Calculated properties

Q: What does r2SCAN give for Sc3ZnAl3Ge2 (P-62m)?
A: The number of 3d electrons per scandium atom in filled states is 2.0, the scandium 3d band centre (filled states only, Fermi level at zero) is -2.10 eV, the number of 3d electrons per zinc atom in filled states is 9.9, the zinc 3d band centre (filled states only, Fermi level at zero) is -8.33 eV, the number of 3p electrons per aluminum atom in filled states is 2.5 and the aluminum 3p band centre (filled states only, Fermi level at zero) is -3.95 eV.

Q: What does r2SCAN give for TiCoPdZn (P4mm)?
A: The L* is 77, the a* is 4, the CIE 1976 b* coordinate is 2 and the C* value in CIELAB color space is 4.

Q: What does r2SCAN+U+rVV10 give for CoSiF6·6H2O (P-1)?
A: The volume per atom is 8.7 Å3/atom.
In experiments on CoSiH12O6F6 (R-3), the volume is 9.44 Å³/atom (diffraction).

Q: What does r2SCAN give for La4IrAl (F-43m)?
A: The V_zz(Al) is 0.41 ×10²¹ V/m², the EFG asymmetry parameter η at the Al site is 0.00, the Al quadrupolar coupling constant C_Q (absolute value) is 1.44 MHz and the maximum aluminum nuclear quadrupole resonance (NQR) frequency is 0.432 MHz.

Q: What does r2SCAN give for TaFe4Al3 (P4/mmm)?
A: The electronic DOS at the Fermi energy is 0.25 per eV per atom.

Q: What does r2SCAN give for Zr4SnSb7 (Pm)?
A: The elastic tensor component C44 is 50.7 GPa, the elastic tensor component C55 is 58.4 GPa, the elastic tensor component C66 is 79.3 GPa, the elastic tensor component C15 is -0.6 GPa, the elastic tensor component C25 is -0.6 GPa and the elastic tensor component C35 is 1.4 GPa.

Task: estimate the r2SCAN+SOC result for BaCaGe (Pnma).
Answer: valence-band spin splitting 0.00 meV, coefficient α of the SOC-induced valence-band spin splitting 0.00 eV Å, CB spin splitting 0.00 meV and linear spin-splitting coefficient of the conduction band 0.00 eV Å

Q: What does r2SCAN+rVV10 give for C18H36N8O8S2 (P-1)?
A: The E_form is -0.42 eV per atom.

Task: estimate the r2SCAN result for Mg6Ag5Bi (Immm).
Answer: energy width ΔE of the hyperbolic window 0.00 eV and ⟨ε_2^inter⟩ (800–2500 nm) 58

Task: estimate the r2SCAN+rVV10 result for BaCaNi (C2/m).
Answer: ρλ product along the least favorable axis 35.5 ×10⁻¹⁶ Ω m² and degree of spin polarization of the current -3 %

Q: What does HSE06 give for TiNb3Te6 (P6322)?
A: The computed band gap is 0.00 eV.

Q: What does r2SCAN give for Ca2PdAl3 (R-3m)?
A: The electronic DOS at the Fermi energy is 0.47 per eV per atom.

Q: What does r2SCAN+rVV10 give for Ba2Ag4SnSb3 (P-4m2)?
A: The unscreened free-carrier plasma energy ħω_p is 2.67 eV, the minimum Drude plasma frequency over polarization directions is 1.57 eV, the first (lowest) plasmon energy is 11.38 eV, the solar energy absorption of an opaque layer is 50 %, the fraction of daylight transmitted by a 10-nm-thick film is 35 % and the energy width ΔE of the hyperbolic window is 0.00 eV.

Task: estimate the r2SCAN+rVV10 result for TlInICl (R3m).
Answer: avg. Bader vol. (Tl) 33.4 Å^3, avg. Bader vol. (In) 30.5 Å^3, avg. Bader vol. (I) 47.1 Å^3 and avg. Bader vol. (Cl) 33.4 Å^3

Task: estimate the r2SCAN result for Ca2Au3Al4Ge2 (Cmmm).
Answer: optical reflectivity R at 450 nm 42 %, optical reflectivity R at 550 nm 38 %, optical reflectivity R at 633 nm 49 % and optical reflectivity R at 650 nm 51 %

Q: What does r2SCAN+rVV10 give for CsRaNbS4 (P21/m)?
A: The volume per atom is 32.4 Å3/atom.

Q: What does r2SCAN give for MnCo2 (C2/m)?
A: The orbital-resolved DOS at E_F for Mn 3d (eV⁻¹ per Mn atom) is 0.36 and the orbital-resolved DOS at E_F for Co 3d (eV⁻¹ per Co atom) is 0.52.

Task: estimate the r2SCAN result for Zr4Ti2Ga3N3 (C2/c).
Answer: avg. Bader vol. (Zr) 13.9 Å^3, avg. Bader vol. (Ti) 10.0 Å^3, avg. Bader vol. (Ga) 22.3 Å^3 and avg. Bader vol. (N) 12.2 Å^3

Task: estimate the r2SCAN+rVV10 result for ZrBr2 (P-1).
Answer: m_e* (DOS) 4.8 m_0, N_C (300 K) 2.7e+20 cm⁻³, energy distance to the next-lowest conduction band with the same spin orientation 0.19 eV, effective mass (holes) 5.8 m_0, hole DOS effective mass 7.6 m_0 and valence-band effective DOS at room temperature 5.3e+20 cm⁻³

Task: estimate the r2SCAN+rVV10 result for Rb2EuCl4 (I4/mmm).
Answer: E_hull 81 meV/atom, atomisation energy per atom 3.78 eV per atom and mass density 3.08 g cm⁻³

Q: What does r2SCAN give for MgAuZn3 (P21/m)?
A: The unscreened free-carrier plasma energy ħω_p is 6.04 eV, the minimum Drude plasma frequency over polarization directions is 5.62 eV, the first (lowest) plasmon energy is 10.99 eV, the plasmonic figure of merit −ε′/ε″ at 633 nm is 0.93, the solar energy absorption of an opaque layer is 22 % and the fraction of daylight transmitted by a 10-nm-thick film is 17 %.

Task: estimate the r2SCAN+rVV10 result for LiAsF6·3H2O (P63mc).
Answer: m_e* (DOS) 0.96 m_0, N_C (300 K) 2.4e+19 cm⁻³, energy difference between the first and second conduction bands 0.80 eV, effective mass (holes) 3.5 m_0, hole DOS effective mass 9.5 m_0 and valence-band effective DOS at room temperature 7.4e+20 cm⁻³

Task: estimate the r2SCAN result for ordered HfPdAuIn0.5Al0.5 (P-4m2).
Answer: elastic shear modulus 28.6 GPa, Young modulus 80.9 GPa, Poisson's ratio 0.41, mass density 13 g cm⁻³, bulk modulus 157 GPa and universal elastic anisotropy (A_U) 4.2

Task: estimate the r2SCAN result for KHgF4 (I4/mcm).
Answer: magnetization M 0.00 μ_B/atom

Task: estimate the r2SCAN result for ScNbRh6 (Fm-3m).
Answer: elastic tensor component C11 361 GPa, elastic tensor component C12 179 GPa and elastic tensor component C44 167 GPa

Q: What does r2SCAN give for Au2NbVS4 (P-6m2)?
A: The elastic shear modulus is 48.7 GPa, the Young modulus is 125 GPa, the Poisson's ratio is 0.29, the mass density is 7.63 g cm⁻³, the bulk modulus is 83.2 GPa and the universal elastic anisotropy (A_U) is 2.2.

Q: What does r2SCAN give for Li4Pd3Si (R32)?
A: The electronic DOS at the Fermi energy is 0.33 per eV per atom.

Task: estimate the r2SCAN result for Hf3V8Al (R3m).
Answer: average QTAIM charge of Hf 1.02 e, average QTAIM charge of V -0.34 e and average QTAIM charge of Al -0.35 e

Q: What does r2SCAN+U give for LiV2O5 (Pmn21)?
A: The d_NN(V–O) is 1.59 Å and the d_NN(Li–O) is 2.01 Å.

Task: estimate the r2SCAN shifted to the HSE06 gap result for Ca3C3Te (P-6m2).
Answer: computed absorption edge offset above E_g 1.09 eV, direct optical absorption onset E_onset at 10 μm⁻¹ 2.61 eV, α_dir(589 nm) 0.00 per μm and η_max of an ideal 0.5 μm thick solar cell (direct transitions only) 6.5 %

Task: estimate the r2SCAN result for Ni14AlSb (P4/mmm).
Answer: volume magnetization μ_0M 0.50 T and electron spin polarisation at ε_F -78 %

Task: estimate the r2SCAN result for Mn5Co (C2/m).
Answer: d_NN(Mn–Co) 2.56 Å and d_NN(Mn–Mn) 2.60 Å